{"compound": "Ga3Li", "space_group": "Pm-3m", "method": "WC", "remark": "doubtful", "density of states within about 0.2 eV of the Fermi level [states/eV per atom]": 0.398, "mean Fermi velocity [10⁵ m/s]": 10.85}
{"compound": "Li5 O5 Ta1", "space_group": "C2/m", "method": "GGA-PBEsol", "volume [Å³/atom]": 9.7}
{"compound": "Na1 Sb1", "space_group": "Fd-3m", "method": "GGA-PBE", "formation energy [eV/atom]": -0.15, "measured": "Na1 Sb1 (P21/c): formation enthalpy = -64 kJ/mol (298 K, thermochemical tables)"}
{"compound": "LiNiZn2", "space_group": "Fm-3m", "method": "GGA-PBEsol", "density [g/cm³]": 6.751, "mean distance to the nearest neighbour [Å]": 2.503, "lattice constant a [Å]": 5.781, "mean distance from the Li site to its 8 nearest neighbours [Å]": 2.503}
{"compound": "As5 Ga3 In3 Sb1", "space_group": "Pm", "system": "+1.5% shear deformation between [001] and [010]", "method": "HSE06", "remark": "doubtful: the gap is so narrow that the bands may be crossed or inverted", "computed band gap [eV]": 0.13}
{"compound": "NbMnCoAl", "space_group": "F-43m", "system": "-1% biaxial strain in the (001) plane", "method": "PW91", "energy relative to the unstrained cell [meV/atom]": 3.322, "mean in-plane stress, positive in tension [GPa]": -3.920}
{"compound": "Ge3Si", "space_group": "P-3m1", "system": "+2% biaxial strain in the (11-20) plane", "method": "Tersoff (force field)", "lowest optical phonon at the zone centre (negative if imaginary) [cm⁻¹]": 73.81}
{"compound": "ordered Hf0.5Zr0.5W2", "space_group": "F-43m", "system": "+4.5% (001) biaxial strain", "method": "PW91", "density of states within about 0.2 eV of the Fermi level [states/eV per atom]": 0.489}
{"compound": "ordered Ba0.5Ca0.5NbO3", "space_group": "P4/mmm", "system": "-4.5% (001) biaxial strain", "method": "GGA-PBEsol", "strain normal to the (001) plane [%]": 2.726}
{"compound": "O8 Ti2 V1 W1", "space_group": "Pmmm", "method": "PW91", "formation energy [eV/atom]": -2.64}
{"compound": "wurtzite GaP", "space_group": "P63mc", "system": "+1.2% uniaxial strain along [11-20]", "method": "GFN1-xTB (tight binding)", "energy relative to the unstrained cell [meV/atom]": 1.002, "uniaxial stress, positive in tension [GPa]": 1.201}
{"compound": "TiPdNi2Si4", "space_group": "Pm", "method": "r²SCAN", "computed band gap [eV]": 0.00}
{"compound": "Co1 Fe4 Ni2 Pt1", "space_group": "P4/mmm", "method": "GGA-PBE", "lattice constant a [Å]": 4.287, "lattice constant c [Å]": 5.337, "density [g/cm³]": 10.07, "mean distance to the nearest neighbour [Å]": 2.503}
{"compound": "Ge4 Ni3 Pt1", "space_group": "P4/mmm", "method": "PET-OMat-S (machine-learned potential)", "elastic constant C11 [GPa]": 123.5, "elastic constant C12 [GPa]": 117.4, "elastic constant C13 [GPa]": 114.2, "elastic constant C33 [GPa]": 125.8, "elastic constant C44 [GPa]": -12.77}
{"compound": "Fe3 Sn1", "space_group": "Fm-3m", "method": "GGA-PBEsol", "volume [Å³/atom]": 12.9, "measured": "Fe3 Sn1 (P63/mmc): volume = 13.98 Å³/atom (diffraction)"}
{"compound": "As1 Au1 Cu2 S4", "space_group": "P-42m", "method": "WC", "remark": "without LO-TO splitting", "highest zone-center phonon frequency [cm-1]": 322}
{"compound": "tetragonal perovskite potassium niobium oxide", "system": "+1.5% (001) biaxial strain", "method": "GGA-PBE", "computed band gap [eV]": 1.57}
{"compound": "Ag1 Hf2", "space_group": "I4/mmm", "system": "at 6 GPa", "method": "GGA-PBEsol", "lattice constant a [Å]": 3.132, "lattice constant c [Å]": 11.61, "density [g/cm³]": 13.55, "mean distance to the nearest neighbour [Å]": 2.921, "shortest distance from Ag to its first shell of neighbours [Å]": 2.921, "longest distance from Ag to its first shell of neighbours [Å]": 3.132}
{"compound": "LaCo2Si", "space_group": "R-3m", "method": "PW91", "formation energy [eV/atom]": -0.51}
{"compound": "ordered Cd0.75Hg0.25S0.5Se0.5", "space_group": "Pmm2", "method": "PET-OMat-S (machine-learned potential)", "volume [Å³/atom]": 28.2}
{"compound": "C3 Hf8 N3", "space_group": "C2/m", "system": "+1% (001) biaxial strain", "method": "r²SCAN", "computed band gap [eV]": 0.00}
{"compound": "rock-salt ZrN", "space_group": "Fm-3m", "method": "GGA-PBE", "density of states within about 0.2 eV of the Fermi level [states/eV per atom]": 0.327, "mean Fermi velocity [10⁵ m/s]": 10.33}
{"compound": "Pb2ZrSnO6", "space_group": "Amm2", "method": "RPBE", "computed band gap [eV]": 2.38}
{"compound": "CaCoF4", "space_group": "Cmmm", "method": "PET-OMat-S (machine-learned potential)", "bulk modulus [GPa]": 79}